Simulation summary

Cu2MnGeS4 (space group I-42m) by LDA → density of states N(E) averaged over approximately E_F ± 0.2 eV 0.104 states/eV per atom, spin polarisation of the electronic states near the Fermi level 7.26 %, highest spin moment of any atom 4.111 Bohr magnetons; vs experimental value: Cu2MnGeS4 (Pmn21): ordered moment 4.3 μB (for Mn, neutron diffraction)
Zn2HgS2Te (space group Cm) by PBEsol (remark: without LO-TO splitting) → ω_max(Γ) 315 1/cm
LaZr2Pb (space group Cmcm) by r2SCAN → cell volume per atom 28.7 A^3/atom
TaNi3 (space group Pmmn), -2% uniaxial strain along [100] by PBEsol+DMFT → maximum long-time d-shell magnetic moment in the paramagnetic phase 0.067 Bohr magnetons, largest equal-time local magnetic moment of any d shell 1.035 Bohr magnetons, quasiparticle mass enhancement 1.257
Bi2CoO6 (space group P-31m) by r2SCAN+SOC → magnetic moment 0.34 Bohr magnetons per atom
PdCuAsO (space group P4/nmm), -0.75% biaxial strain in the (001) plane by r2SCAN → cell volume per atom 16.4 A^3/atom
MgTlO6Br (space group P-31m) by r2SCAN-L → total-energy difference E − E(ordered P312) 286.0 meV atom⁻¹
TlLaTe2 (space group R-3m) by PBEsol → cell volume per atom 36.0 A^3/atom
C10H6N2O4 (space group P-1), at 1.5 GPa by DD-RSH-CAM → calculated minimum vertical band gap 3.893 eV
Sr2CaNBi (space group P4/mmm) by HSE06 → calculated electronic band gap 0.61 eV
SnSi5C6 (space group R3), -3% uniaxial strain along [0001] by r2SCAN → cell volume per atom 10.9 A^3/atom
LTO NiLa2O4, at 10 GPa by HSE06 (remark: doubtful: the run may have ended in a false, metastable or unconverged electronic or spin state) → magnetic moment 0.00 Bohr magnetons per atom
ZnS (space group P3m1), -2.4% biaxial strain in the (11-20) plane by r2SCAN → CBM effective mass 0.20 m0; vs experimental value: unstrained ZnS (phase not stated): electron mass 0.28 m_e (300 K)
In5As2Sb3 (space group R-3m) by BEEF-vdW (remark: doubtful: it includes the strain energy of another functional's geometry) → formation energy 0.04 eV atom⁻¹
CH3N3O2Se (space group P-1), +0.8% biaxial strain in the (010) plane by HISS (remark: doubtful) → CBM effective mass 3.60 m0
Ni3Co (space group I4/mmm) by PET-OMat-S (machine-learned potential) → formation energy 0.01 eV atom⁻¹